At the r2SCAN meta-GGA level, Ni2AuHg2ZnGa (I4mm) shows a net magnetic moment of 0.00 μB per atom.
At the r2SCAN meta-GGA level, Pt3GaSi4 (P63/mmc) shows a volume of 16.2 Å³ per atom.
According to r2SCAN meta-GGA, NiAs-type PtSb (P63/mmc) (slab: large) (remark: +0.55 eV on another face) has an adsorption energy of H less that of CO by r2SCAN of 0.83 eV.
According to r2SCAN meta-GGA, CrTi2N3 (I4/mmm) has a volume of 9.3 Å³ per atom.
According to r2SCAN meta-GGA, YRh2 (P63/mmc) has a density of 9.28 g/cm³, an energy above competing phases of 17 meV/atom, a cohesive energy of 5.76 eV/atom and a states at Fermi level of 0.67 per eV per atom.
According to the study of a defect in HSE06 (in r²SCAN's lattice), a substitutional Zr impurity at the Sc site in lanthanum scandate (R3c) has a Zr's donor level below the conduction-band bottom, by HSE06 of 0.58 eV, a defect's acceptor level by HSE06, above the valence-band top of 5.40 eV and a defect's deepest level by HSE06, from the nearer band edge of 0.58 eV.
According to r2SCAN meta-GGA, cubic antiperovskite Mg3SbN has a volume of 16.4 Å³ per atom.
At the r2SCAN meta-GGA level, Ga5Rh3GeO14 (R3) shows a net magnetic moment of 0.00 μB per atom.
According to r2SCAN meta-GGA, LiSr3Ca2YMg11N12 (Cm) has a shear modulus of 81 GPa and a Young's modulus of 194 GPa.
According to r2SCAN meta-GGA, Mn3Fe3As2P (P-62m) has a volume of 12.5 Å³ per atom.
According to r²SCAN+rVV10, lanthanum tritelluride (Cmcm) has a density of 6.70 g/cm³, an energy above competing phases of -12 meV/atom, a cohesive energy of 4.19 eV/atom and a states at Fermi level of 0.20 per eV per atom. As measured, LaTe3 (Cmcm) has a density of 6.88 g/cm³ (orthorhombic (pseudotetragonal)).
According to r2SCAN meta-GGA, Ti3W2NiCu3 (Cmcm) has a mean energy of a set of vacancies of 2.11 eV.
At the r²SCAN+rVV10 level, the (0001) surface of BaMg3CrO4(PO4)2 (P-3) shows a semilocal ionisation energy of 9.26 eV and a semilocal electron affinity of 6.34 eV.
According to r²SCAN+rVV10, a (130)-oriented Nb3W2Si3C surface (C2/m) has a work function of 4.56 eV.
At the r2SCAN meta-GGA level, TaCo (Pm-3m) shows a shear modulus of 100 GPa and a Young's modulus of 261 GPa.
According to r2SCAN meta-GGA, a (10-10)-oriented Ni3Sn-type La3Al surface has a work function of 2.81 eV.
At the DFT (PBEsol) level, La3NTe (Cmcm) shows a volume of 25.5 Å³ per atom.
According to r²SCAN+rVV10, CrSnTe2 (R-3m) has a net magnetic moment of 1.01 μB per atom.
According to r2SCAN meta-GGA, CuSbS3 (R-3) has an electronic permittivity by r2SCAN of 11.86.
According to an estimate of Ce³⁺'s light (PBEsol ΔSCF and a learned potential's force constants), lanthanum oxyiodide (I4/mmm) has an estimated Stokes shift of Ce³⁺ of 0.16 eV and an estimated width of each of Ce³⁺'s two emission bands at 300 K of 166 meV.
At the revTPSS level, BaRuRhGe2 (I-4m2) shows a density of 7.94 g/cm³ and a states at Fermi level of 0.36 per eV per atom.
According to r2SCAN meta-GGA, LuB3C3 (P-62m) has an electronic permittivity by r2SCAN of 10.02.
At the r2SCAN meta-GGA level, a (130)-oriented BaMgO2 surface (Cmcm) shows an ionization potential of 3.57 eV.
At the r2SCAN meta-GGA level, Hf2ZrOs3Ir3Al3 (P3m1) shows a calculated band gap of 0.52 eV.